Within DFT (PBE), SiGe (space group Pm) (-0.8% uniaxial strain along [010]) is found to have an a-axis lattice constant of 6.528 Å, a unit-cell edge length b of 3.920 Å, a c of 6.859 Å, a crystallographic density Dx of 3.811 g/cm^3, an average nearest-neighbor distance of 2.406 Å and a shortest Si nearest-neighbour distance of 2.380 Å. Mg2PdZn (space group P4/mmm) (+1% uniaxial strain along [001], other dimensions held) was studied in DFT (PBEsol) (remark: without LO-TO splitting), where its highest phonon wavenumber at q = 0 (without LO–TO splitting) equals 290 cm^-1. tetragonal indium monobismuthide (InBi) (space group P4/nmm, no. 129) was studied in PBE+D3(BJ) (remark: doubtful), where its DOS at EF equals 0.199 states/eV per atom and its Fermi-surface average of vF equals 7.556 10⁵ m/s. rhombohedral BaB2ZrO6 (space group R-3, no. 148) ((0001) plane strained biaxially by +2%, remaining dimensions unchanged) was studied in optB88-vdW, where its me* equals 1.14 m_0. Within rev-vdW-DF2, trigonal VTiZrN3 (space group P-3m1, no. 164) (ordering with P-3m1 symmetry, 33% of pairs unlike) (remark: doubtful: it includes the strain energy of another functional's geometry) is found to have a formation energy per atom of -1.67 eV/atom. tetragonal InSr2SbO6 (space group P4/mmm, no. 123) was studied in MACE-MPA-0+D3(BJ) (machine-learned potential), where its formation energy per atom equals -2.32 eV/atom. Within DFT (r2SCAN), monoclinic MoNbTiSi6 (space group P2, no. 3) is found to have a formation energy per atom of -0.50 eV/atom. Within DFT (PBEsol), rhombohedral AlGaP2 (space group R3m, no. 160) ((0001)-plane biaxial strain: +3%) is found to have an atomic volume of 21.2 Å³ per atom. monoclinic CdPb3Se4 (space group C2/m, no. 12) ((100)-plane biaxial strain: +1.5%) was studied in GFN1-xTB (tight binding), where its total energy per atom referenced to zero strain equals 2.671 meV atom⁻¹ and its ⟨σ∥⟩ (tension positive) equals 1.111 GPa. Within DFT (PBEsol), rhombohedral SnZn4Se5 (space group R-3m, no. 166) is found to have an average DOS within approximately ±0.2 eV of the Fermi level of 0.114 states/eV per atom. InAl3O6 (space group C2/m) was studied in DFT (PBEsol), where its me* equals 0.34 m_0. Within rev-vdW-DF2, monoclinic ruthenium tetraoxide (RuO4) (space group C2/c, no. 15) is found to have a me* of 2.44 m_0. Within DFT-LDA, Ca2TiSnO6 (space group P4/mmm) (remark: doubtful) is found to have a harmonic average of the effective mass of holes over crystal directions of 1.062 m_0. Within PET-OMAD-S (machine-learned potential), cubic SiGe7 (space group P-43m, no. 215) ((111)-plane biaxial strain: -1.6%) is found to have an atomic volume of 21.8 Å³ per atom. Within PBE+U, rhombohedral Mn2BaAs2O8 (space group R-3, no. 148) is found to have an atomic volume of 14.3 Å³ per atom. Ga3AlO6 (space group Cm) was studied in DFT (PBE), where its atomic volume equals 10.7 Å³ per atom. Within PBE+D3(BJ), InBi3Te3 (space group R3m) (+2% biaxial strain in the (0001) plane) is found to have an atomic volume of 32.6 Å³ per atom. alpha-mercury(II) sulfide ((10-10)-plane biaxial strain: -0.75%) was studied in PBE+D3(BJ) (remark: without LO-TO splitting), where its highest phonon wavenumber at q = 0 (without LO–TO splitting) equals 321 cm^-1. When unstrained HgS (cinnabar, P3121) is measured, the highest zone-centre phonon is 347.6 cm⁻¹ (powder, Raman spectroscopy). tetragonal copper indium selenide (CuInSe2) (space group P-4m2, no. 115) (+2% [001] uniaxial strain) was studied in PET-OMat-S (machine-learned potential) (remark: without LO-TO splitting), where its highest phonon wavenumber at q = 0 (without LO–TO splitting) equals 198 cm^-1. Experimentally, unstrained CuInSe2 (I-42d) has a highest zone-centre phonon of 212 cm⁻¹ (unpolarised far-infrared reflectivity). tetragonal copper thiogallate (CuGaS2) (space group P4/mmm, no. 123) (+3% [001] uniaxial strain) was studied in DFT-LDA, where its lowest zone-center optical phonon frequency (negative if imaginary) equals 50.44 cm^-1. L10 FeNi (5 GPa) was studied in DFT (PBE), where its volume strain εV equals -2.495 %. InAlSb2 (space group P3m1) (-1.2% biaxial strain in the (0001) plane) was studied in SevenNet-0 (machine-learned potential), where its lowest zone-center optical phonon frequency (negative if imaginary) equals 43.50 cm^-1. Within DFT-LDA, tetragonal VNb4N5 (space group I4/mmm, no. 139) is found to have a total magnetic moment per atom of 0.10 Bohr magnetons per atom. rutile tin(IV) oxide (space group P4_2/mnm, no. 136) was studied in SCAN, where its theoretical Eg (direct) equals 1.518 eV. Experiment gives SnO2 (P42/mnm) a band gap of 3.54 eV.